How well do first-principles methods describe K2InSi4O10(OH) (P21/m)?

Volume: calculated: r²SCAN 13.63 Å³/atom | expt.: 13.51 Å³/atom (293 K, diffraction)